Calculations on ZnO in the flat-layer P6_3/mmc-type hexagonal structure (planarity imposed), 33.3% of cation sites occupied by Mg (lattice-matched in plane to wurtzite (0001), biaxially strained by -3%, one SQS supercell (Zn32Mg16O48)) with r2SCAN (remark: not checked against measurements) yield an a of 3.150 Å and a unit-cell edge c of 5.543 Å.

With r2SCAN, we obtain for zinc-blende-type GaN alloyed with Er at a cation fraction of 16.7% (zero external stress, random alloy modelled by one Ga40Er8N48 SQS) (remark: not checked against measurements) an a of 4.616 Å.

With r2SCAN, we obtain for Rh (space group Fm-3m) (under a constant hydrostatic pressure of 4 GPa) a lattice constant a of 3.783 Å. Experimentally, Rh (fcc, Fm-3m) at ambient pressure has a = 3.8 Å (298 K).

Calculations on zinc blende Zn0.67Mg0.33O with uncompensated vacancies on 6.25% of the O sites (zero external stress, random alloy modelled by one Zn32Mg16O45 SQS) with LDA (remark: not checked against measurements) yield an a of 4.453 Å.

With LDA, we obtain for anatase-type TiO2 with Ti-site co-doping by 3 Ga and 3 Ta per 8 formula units (single SQS, zero stress, space group P1, ideal anatase axes with a ≤ b) (remark: not checked against measurements) a lattice constant a of 3.727 Å, a cell length b of 3.749 Å, a cell parameter along the c axis of 10.259 Å, a V/Z of 35.84 Å³ and a largest departure of a unit-cell angle from 90° of 0.2 °.

With r2SCAN, we obtain for cubic (zinc blende) AlN with 12.5 cation% substitutional Be and compensating N vacancies (4.17% of N sites) (zero external stress, random alloy modelled by one Al42Be6N46 SQS) (remark: not checked against measurements) an a of 4.347 Å.

With RPBE, we obtain for ScNi2Ga (space group Fm-3m) a lattice constant a of 6.1123 Å. Measurements on ScNi2Ga (Fm-3m) find a = 6.025 Å.

With LDA, we obtain for GaN in the flat-layer P6_3/mmc-type hexagonal structure (planarity imposed), 41.7% of cation sites occupied by Sc (lattice-matched in plane to wurtzite (0001), biaxially strained by 0%, one SQS supercell (Ga28Sc20N48)) (remark: not checked against measurements) an a of 3.303 Å and a unit-cell edge c of 4.702 Å.